Computed values

Task: estimate the DFT-HSE06 result for a V_Ru (q = 0) center in B20 RuSi (supercell of 32 atoms).
Answer: calculated widest gap near the Fermi level 0.674 eV and calculated gap between filled and empty levels 0.000 eV
When undoped RuSi (P213) is measured, the band gap is 0.31 eV (activated resistivity).

Q: What does DFT-PBE give for CdZn6O7 (C2/m)?
A: The calculated widest gap near the Fermi level is 0.426 eV and the calculated gap between filled and empty levels is 0.426 eV.

Task: estimate the HSE06@PBE result for a neutral S-on-Se antisite (site 3 of 6) in W3MoS2Se6 (P3m1) (36-atom cell).
Answer: calculated widest gap near the Fermi level 1.015 eV and calculated gap between filled and empty levels 1.015 eV

Q: What does HSE06+D3(BJ) give for ordered In0.5Ga0.5P (P3m1)?
A: The calculated widest gap near the Fermi level is 1.596 eV and the calculated gap between filled and empty levels is 1.596 eV.
Experiment gives In0.5Ga0.5P (phase not stated) a band gap of 1.8 eV.

Q: What does HSE06@PBE give for ordered Ge1.5Si1.5N4 (R3)?
A: The calculated widest gap near the Fermi level is 4.451 eV and the calculated gap between filled and empty levels is 4.451 eV.

Q: What does DFT-PBEsol give for a Li_Ta (q = 0) center (site 2 of 2) in ordered K0.5Li0.5TaO3 (R3) (supercell of 30 atoms) (remark: doubtful)?
A: The calculated widest gap near the Fermi level is 2.064 eV.

Task: estimate the r2SCAN+D3(BJ) result for tetragonal BaTiO3 (P4mm).
Answer: calculated widest gap near the Fermi level 2.242 eV and calculated gap between filled and empty levels 2.242 eV
When it is measured, the band gap is 3.26 eV (tetragonal, 298 K).

Task: estimate the HSE03 result for a neutral Se vacancy in a sheet of Sn2S3Se (36-atom cell).
Answer: calculated widest gap near the Fermi level 1.185 eV and calculated gap between filled and empty levels 1.185 eV

Task: estimate the LAK result for ordered Hf0.5Zr0.5O2 (P-4m2) (biaxially strained by +2.4% in the (001) plane).
Answer: calculated widest gap near the Fermi level 4.517 eV and calculated gap between filled and empty levels 4.517 eV

Task: estimate the DFT-PBEsol result for ordered Ga0.5Al0.5As0.25P0.75 (Fmm2).
Answer: calculated widest gap near the Fermi level 1.283 eV and calculated gap between filled and empty levels 1.283 eV

Task: estimate the DFT-r2SCAN result for a neutral Zn vacancy (site 3 of 3) in MgZnO2 (P3m1) (48-atom cell).
Answer: calculated widest gap near the Fermi level 3.131 eV and calculated gap between filled and empty levels 0.000 eV
Measurements on MgZnO2 (alloy, P63mc) find a band gap of 4.5 eV (film).

Task: estimate the DFT (LDA) result for a Te_Se (q = 0) center (site 1 of 3) in ordered MoS0.75Se0.75Te0.5 (P3m1) (supercell of 36 atoms).
Answer: calculated widest gap near the Fermi level 0.314 eV and calculated gap between filled and empty levels 0.314 eV

Q: What does PBE+D3(BJ) give for an I_S center in demicheleite-(Br) (BiSBr) (1 out of 8)?
A: The calculated widest gap near the Fermi level is 1.764 eV and the calculated gap between filled and empty levels is 0.000 eV.
As measured, undoped BiSBr (Pnma) has a band gap of 1.95 eV (experimental value quoted from Springer Materials).

Q: What does PBEsol+D3(BJ) give for a Be_Al center (site 1 of 5) in Ga2Al5As5Sb2 (Cm) (1 out of 15)?
A: The calculated widest gap near the Fermi level is 0.452 eV and the calculated gap between filled and empty levels is 0.000 eV.

Q: What does DFT-HSE06 give for an Al_In (q = 0) center in ordered In0.5Al0.5As0.5Sb0.5 (R3m) (supercell of 28 atoms)?
A: The calculated widest gap near the Fermi level is 0.886 eV and the calculated gap between filled and empty levels is 0.886 eV.

Q: What does DFT-r2SCAN give for S substituting for F in LiF (Fm-3m) (1 in 27)?
A: The calculated widest gap near the Fermi level is 6.870 eV and the calculated gap between filled and empty levels is 0.000 eV.
In the lab, undoped LiF (Fm-3m) shows a band gap of 14.2 eV.

Q: What does HSE06@PBE give for a V_O (q = 0) center (next to 4 Mg and 2 Zn) in ordered Mg0.8Zn0.2O (C2/m) (supercell of 30 atoms)?
A: The calculated widest gap near the Fermi level is 3.938 eV and the calculated gap between filled and empty levels is 3.938 eV.

Q: What does mBJ give for a Pb_Al center in ordered In0.5Al0.5Sb (R3m) (1 out of 7)?
A: The calculated widest gap near the Fermi level is 0.476 eV and the calculated gap between filled and empty levels is 0.000 eV.

Task: estimate the DFT-HSE06 result for a Ta_Ti center in SrPbTi2O6 (P4mm) (x_Ta = 25%).
Answer: calculated widest gap near the Fermi level 2.887 eV and calculated gap between filled and empty levels 0.000 eV
Experiment gives Pb0.5Sr0.5TiO3 (alloy) an optical gap of 3.55 eV (film).

Task: estimate the DFT-PBEsol result for Bi substituting for Zn (site 1 of 2) in 4H-ZnS (P63mc) (1 in 16) (remark: doubtful: the moment doesn't fit the electron count, so bands are partly filled on this k-mesh).
Answer: calculated widest gap near the Fermi level 1.499 eV and calculated gap between filled and empty levels 0.000 eV
Experiment gives undoped ZnS (4H, P63mc) a band gap of 3.85 eV.

Q: What does DFT-r2SCAN give for F substituting for O (next to 3 Al) in In2GaAlO6 (P-6m2) (5.56% F)?
A: The calculated widest gap near the Fermi level is 2.281 eV and the calculated gap between filled and empty levels is 0.000 eV.

Q: What does DFT-HSE06 give for RuSbAs (Pmn21) (at a (010) biaxial strain of -1%, indices referred to the ordered structure's axes)?
A: The calculated widest gap near the Fermi level is 0.759 eV and the calculated gap between filled and empty levels is 0.759 eV.

Task: estimate the HSE06@PBE result for monoclinic NaOH.
Answer: calculated widest gap near the Fermi level 4.861 eV and calculated gap between filled and empty levels 4.861 eV

Task: estimate the HSE06@PBE result for Ca substituting for Ba in BaPbSSe (R3m) (1 in 7).
Answer: calculated widest gap near the Fermi level 2.266 eV and calculated gap between filled and empty levels 2.266 eV

Task: estimate the DFT-PBE result for a V_Ga (q = 0) center (site 2 of 2) in ordered Ga0.75Al0.25As (Pmm2) (supercell of 32 atoms) (remark: doubtful: the moment doesn't fit the electron count, so bands are partly filled on this k-mesh).
Answer: calculated widest gap near the Fermi level 0.533 eV and calculated gap between filled and empty levels 0.000 eV
Experiment gives Ga0.75Al0.25As (alloy, F-43m) a band gap of 1.81 eV (film, 300 K, direct, reflectivity).

Task: estimate the DFT-r2SCAN result for a free-standing 2D crystal of HfSSe.
Answer: calculated widest gap near the Fermi level 1.205 eV and calculated gap between filled and empty levels 1.205 eV

Task: estimate the GFN1-xTB (tight binding) result for a Sn_Si (q = 0) center (site 4 of 4) in ordered Sn0.2Si0.8C (P3m1) (supercell of 30 atoms).
Answer: calculated widest gap near the Fermi level 1.937 eV and calculated gap between filled and empty levels 1.937 eV

Q: What does HSE03 give for a W_Ta center in Ta2O5 (Cmmm) (x_W = 25%)?
A: The calculated widest gap near the Fermi level is 2.596 eV and the calculated gap between filled and empty levels is 0.000 eV.
Measurements on undoped Ta2O5 (phase not stated) find a band gap of 4.0 eV.

Q: What does DFT-r2SCAN give for a V_Mg (q = 0) center in wurtzite MgS (P63mc) (supercell of 36 atoms)?
A: The calculated widest gap near the Fermi level is 3.638 eV and the calculated gap between filled and empty levels is 0.000 eV.

Task: estimate the DFT (LDA) result for a Mn_Ag center in AgHF2 (R-3m) (1 out of 8) (remark: doubtful: the moment doesn't fit the electron count, so bands are partly filled on this k-mesh).
Answer: calculated widest gap near the Fermi level 0.730 eV and calculated gap between filled and empty levels 0.000 eV

Q: What does HSE06@PBE give for a N_O center (site 1 of 2) in YInO3 (R32) (1 out of 18) (remark: doubtful)?
A: The calculated widest gap near the Fermi level is 1.995 eV.
Experimentally, undoped YInO3 (P63cm) has a band gap of 3.8 eV (powder, diffuse reflectance edge).

Task: estimate the DFT-PBE result for ordered Cd0.5Zn0.5SnO3 (R3).
Answer: calculated widest gap near the Fermi level 1.284 eV and calculated gap between filled and empty levels 1.284 eV